Mg₂CdC₃N₆ (space group No. 12)
functional: DFT-PBEsol
longitudinal speed of sound in a polycrystal: 6.399 km/s
transverse speed of sound in a polycrystal: 2.869 km/s
elastic Debye temperature: 426.2 K

FeSi (space group No. 221), at 3 GPa
functional: PET-OMAD-S (machine-learned potential)
longitudinal speed of sound in a polycrystal: 7.890 km/s
transverse speed of sound in a polycrystal: 4.367 km/s
elastic Debye temperature: 670.6 K
measured: FeSi (P213) at ambient pressure: Debye temperature 690 K (from elastic constants, ultrasonic elastic constants)

Pd₃PtAg₂Ga₂ (space group No. 107)
functional: DFT-PBEsol
longitudinal speed of sound in a polycrystal: 4.440 km/s
transverse speed of sound in a polycrystal: 2.124 km/s
elastic Debye temperature: 289.0 K

Sr₂Mn₄PbGe₃ (space group No. 38)
functional: DFT-PBEsol
longitudinal speed of sound in a polycrystal: 4.272 km/s
transverse speed of sound in a polycrystal: 2.454 km/s
elastic Debye temperature: 302.8 K

ZrNiCu₄ (space group No. 216)
functional: PET-OMat-S (machine-learned potential)
longitudinal speed of sound in a polycrystal: 4.971 km/s
transverse speed of sound in a polycrystal: 2.455 km/s
elastic Debye temperature: 346.5 K

MgNiCu (space group No. 74)
functional: DFT-PBEsol
longitudinal speed of sound in a polycrystal: 5.660 km/s
transverse speed of sound in a polycrystal: 3.011 km/s
elastic Debye temperature: 422.9 K

ZrTaSi (space group No. 74)
functional: DFT-PBEsol
longitudinal speed of sound in a polycrystal: 5.450 km/s
transverse speed of sound in a polycrystal: 3.020 km/s
elastic Debye temperature: 386.2 K

Zr₃CN₂ (space group No. 71)
functional: DFT-PBEsol
longitudinal speed of sound in a polycrystal: 8.238 km/s
transverse speed of sound in a polycrystal: 4.888 km/s
elastic Debye temperature: 701.7 K

Ba₂SrPd₆Sn₃ (space group No. 12)
functional: DFT-r2SCAN
longitudinal speed of sound in a polycrystal: 3.526 km/s
transverse speed of sound in a polycrystal: 1.801 km/s
elastic Debye temperature: 204.5 K

RuPtGaAl (space group No. 216)
functional: MACE-MPA-0 (machine-learned potential)
longitudinal speed of sound in a polycrystal: 5.109 km/s
transverse speed of sound in a polycrystal: 2.280 km/s
elastic Debye temperature: 318.0 K

Sn₂Si₃Ge₃ (space group No. 6)
functional: DFT-HSE06
longitudinal speed of sound in a polycrystal: 5.453 km/s
transverse speed of sound in a polycrystal: 3.287 km/s
elastic Debye temperature: 372.0 K

Ni₄CuAgAl₆ (space group No. 12)
functional: DFT-PBEsol
longitudinal speed of sound in a polycrystal: 6.191 km/s
transverse speed of sound in a polycrystal: 3.174 km/s
elastic Debye temperature: 455.2 K

Ni₃PdZn₄As₄ (space group No. 215)
functional: DFT-PBEsol
longitudinal speed of sound in a polycrystal: 4.649 km/s
transverse speed of sound in a polycrystal: 1.996 km/s
elastic Debye temperature: 270.9 K

CrFe₅Ir₂N₂ (space group No. 139)
functional: DFT-PBEsol
remark: doubtful
longitudinal speed of sound in a polycrystal: 6.043 km/s
transverse speed of sound in a polycrystal: 3.470 km/s
elastic Debye temperature: 522.1 K

Y6InBiO2 (space group Fm-3m)
functional: HSE12s
longitudinal speed of sound in a polycrystal: 4.141 km/s
transverse speed of sound in a polycrystal: 1.867 km/s
elastic Debye temperature: 224.4 K

WVGe₂Si₂ (space group No. 38)
functional: DFT-PBEsol
longitudinal speed of sound in a polycrystal: 6.679 km/s
transverse speed of sound in a polycrystal: 4.157 km/s
elastic Debye temperature: 568.8 K

Ru₇Co (space group No. 225)
functional: MACE-MPA-0 (machine-learned potential)
longitudinal speed of sound in a polycrystal: 6.877 km/s
transverse speed of sound in a polycrystal: 4.027 km/s
elastic Debye temperature: 556.5 K

Ag₂InGaTeSe₃ (space group No. 1)
functional: HISS
longitudinal speed of sound in a polycrystal: 3.630 km/s
transverse speed of sound in a polycrystal: 1.772 km/s
elastic Debye temperature: 196.0 K

Ba₂MnO₃ (space group No. 71)
functional: DFT-PBEsol
longitudinal speed of sound in a polycrystal: 4.840 km/s
transverse speed of sound in a polycrystal: 2.630 km/s
elastic Debye temperature: 342.8 K

SrCaGe (space group No. 216)
functional: PBEsol0
longitudinal speed of sound in a polycrystal: 4.301 km/s
transverse speed of sound in a polycrystal: 2.597 km/s
elastic Debye temperature: 265.6 K

La₆Al₃Zn₂Cd (space group No. 65)
functional: DFT-PBEsol
longitudinal speed of sound in a polycrystal: 3.701 km/s
transverse speed of sound in a polycrystal: 1.992 km/s
elastic Debye temperature: 222.6 K

TlIn₄Br₃I₂ (space group No. 12)
functional: DFT-PBEsol
longitudinal speed of sound in a polycrystal: 2.066 km/s
transverse speed of sound in a polycrystal: 0.942 km/s
elastic Debye temperature: 95.43 K

Cs₂KRbAu₂P₂ (space group No. 6)
functional: DFT-PBEsol
longitudinal speed of sound in a polycrystal: 2.378 km/s
transverse speed of sound in a polycrystal: 1.205 km/s
elastic Debye temperature: 127.8 K

Eu2Co4AsP3 (space group Amm2)
functional: DFT-r2SCAN
remark: doubtful: it relaxed to a cell whose proportions differ from the given one's by over 8%
longitudinal speed of sound in a polycrystal: 3.928 km/s
transverse speed of sound in a polycrystal: 2.220 km/s
elastic Debye temperature: 293.2 K

ZnO (space group F-43m)
functional: DFT-PBEsol
longitudinal speed of sound in a polycrystal: 5.876 km/s
transverse speed of sound in a polycrystal: 2.610 km/s
elastic Debye temperature: 384.6 K
measured: ZnO (P63mc): longitudinal speed of sound 6.33 km/s, transverse speed of sound 2.84 km/s (Voigt-Reuss-Hill average of measured elastic constants); ZnO (wurtzite, P63mc): Debye temperature 416 K (extrapolated to 0 K)

TiVGe (space group No. 46)
functional: DFT-PBEsol
longitudinal speed of sound in a polycrystal: 6.809 km/s
transverse speed of sound in a polycrystal: 4.006 km/s
elastic Debye temperature: 540.0 K

LiAlC (space group F-43m)
functional: PET-OMat-S (machine-learned potential)
longitudinal speed of sound in a polycrystal: 10.55 km/s
transverse speed of sound in a polycrystal: 6.894 km/s
elastic Debye temperature: 1047 K

CrMoRu (space group No. 74)
functional: HSE12s
longitudinal speed of sound in a polycrystal: 6.616 km/s
transverse speed of sound in a polycrystal: 3.432 km/s
elastic Debye temperature: 480.8 K

La₃Zn₂Ge (space group No. 65)
functional: DFT-PBEsol
longitudinal speed of sound in a polycrystal: 3.456 km/s
transverse speed of sound in a polycrystal: 1.656 km/s
elastic Debye temperature: 189.1 K

LuTi₂Al₃Ga (space group No. 42)
functional: DFT-PBEsol
longitudinal speed of sound in a polycrystal: 5.827 km/s
transverse speed of sound in a polycrystal: 3.453 km/s
elastic Debye temperature: 439.9 K

HfRuCoGa (space group No. 216)
functional: MACE-MPA-0 (machine-learned potential)
longitudinal speed of sound in a polycrystal: 5.103 km/s
transverse speed of sound in a polycrystal: 2.672 km/s
elastic Debye temperature: 364.1 K

Pd₅PtSn₂ (space group No. 139)
functional: DFT-PBEsol
longitudinal speed of sound in a polycrystal: 4.702 km/s
transverse speed of sound in a polycrystal: 2.348 km/s
elastic Debye temperature: 313.0 K